r²SCAN+rVV10 predicts that mercury(I) monofluorophosphate in Cm has a frequency of the lowest-lying optic mode at the zone centre of 14 cm^-1 and a frequency of the highest optical mode at the Γ point (LO–TO splitting included) of 1219 cm^-1.

HSE06, on the structure from r²SCAN+rVV10 gives Au2S in Pn-3m an ε∞ (HSE06) of 6.25.

the Wannier-Mott model (on r²SCAN's masses and permittivity) gives NaAs in P212121 an exciton Bohr radius (Wannier-Mott model) of 16.0 Å and a Wannier–Mott exciton Rydberg energy Ry* of 0.054 eV.

G0W0 from r²SCAN (with r²SCAN's spin-orbit coupling added) gives SrBaNH in P3m1 a computed lowest direct G₀W₀ quasiparticle gap including SOC of 2.96 eV and a computed Eg,dir − Eg (G0W0+SOC) of 0.15 eV.

r²SCAN+rVV10 gives 3R-molybdenum(IV) sulfide in R3m a static dielectric constant of 11.9. Experiment gives MoS2 (2H, P63/mmc) a static permittivity of 15.4 (in the basal plane, infrared reflectivity).

G0W0 from r²SCAN (with r²SCAN's spin-orbit coupling added) gives Ca3In2As4 in Pnnm a computed lowest direct G₀W₀ quasiparticle gap including SOC of 1.04 eV and a computed Eg,dir − Eg (G0W0+SOC) of 0.00 eV.

GGA-PBEsol gives Ca3YB3O9 in Cm a magnetic moment of 0.00 μB per atom.

r²SCAN+D4 predicts that AgNH3Br in P21/m has a frequency of the lowest-lying optic mode at the zone centre of 36 cm^-1 and a frequency of the highest optical mode at the Γ point (LO–TO splitting included) of 3516 cm^-1.

r²SCAN+rVV10 gives SnSrSe2 in C2/c a crystal density of 5.10 g/cm^3, an energy above the convex hull of competing phases of 32 meV atom⁻¹ and a cohesive energy (E_coh) of 4.10 eV atom⁻¹.

r²SCAN+rVV10 gives NaCl-type lutetium monotelluride an atomic volume of 26.9 Å³/atom. When it is measured, the volume is 26.48 Å³/atom (diffraction).

HSE gives BiAgGe3Te5 in R3m a computed band-gap energy of 0.65 eV.

PBEsol, at 300 K with vibrations gives IrGe in Pnma a V(300 K) from PBEsol including phonons of 15.54 Å³/atom. As measured, it has a volume of 15.37 Å³/atom (diffraction).

vdW-DF-cx gives AgSr2 in I4/mmm an atomic volume of 35.8 Å³/atom.

r²SCAN predicts that Al2TaSi in I4/mmm has a ΔHf of -0.23 eV atom⁻¹.

r²SCAN gives Hg9Ag2Sb4I8 in P-4 an electron DOS mass of 0.12 m₀, a minimum directional electron effective mass of 0.13 m₀, a m*e along the heaviest axis of 0.14 m₀, a CB to CB+1 separation ΔE at the CBM k-point of 1.25 eV, a hole density-of-states effective mass of 1.99 m₀ and a minimum eigenvalue of the hole effective-mass tensor of 1.88 m₀.

r²SCAN predicts that rhombohedral double perovskite TaBiBa2O6 has an optical dielectric constant of 5.14, a frequency of the lowest-lying optic mode at the zone centre of 24 cm^-1 and a frequency of the highest optical mode at the Γ point (LO–TO splitting included) of 775 cm^-1.

r²SCAN gives BeB2O4 in R-3 an atomic volume of 7.1 Å³/atom.

r²SCAN, with a core hole gives TiH2Se3 in P21 (element: Se) a site-averaged selenium 3d5/2 XPS binding energy calculated with a core hole of 53.98 eV and a site-to-site spread in Se 3d5/2 binding energy (max − min) of 2.11 eV.

RPBE against the same mixture predicts that NiHg in Pm-3m (compare: mixture) has a ΔE_RPBE vs. competing-phase mixture of 240 meV atom⁻¹.

Boltzmann equation in PBEsol predicts that MgNaP in P4/nmm (temperature: 300) has an average κL (PBEsol, 300 K) of 2.27 W/(m K).

the Bethe-Salpeter equation (on r²SCAN's bands) gives Hg2OCl in C2/m a BSE binding energy of the lowest singlet exciton of 0.244 eV.

r²SCAN predicts that MoSiO4 in P-1 has an atomic volume of 9.9 Å³/atom.

HSE gives Si2CN4 in Aea2 a computed band-gap energy of 5.77 eV.

r²SCAN predicts that AlIrCa2 in R3m (wavelength: 633, thickness: 10) has a minimum plasma energy over polarizations of 3.89 eV, an optical reflectivity at a wavelength of 633 nm of 37 %, a plasmonic figure of merit −ε′/ε″ at 633 nm of 0.00, a CIELAB lightness of 72, an a* value of -6 and a yellowness (b*) of -9.